ordered Ge0.25Si0.75 in Pmn2_1, no. 31, biaxially strained by -1.5% in the (001) plane; Tersoff (force field) (remark: without LO-TO splitting); maximum zone-center phonon frequency (no LO-TO splitting): 534 1/cm [experimental value: Ge0.25Si0.75 (diamond-type random alloy, Fd-3m): highest zone-centre phonon = 502 cm⁻¹ (film, 300 K, Raman scattering)]
Co-Pt-Ni compound Co2PtNi in C2/m, no. 12; EAM (force field) (remark: without LO-TO splitting); maximum zone-center phonon frequency (no LO-TO splitting): 289 1/cm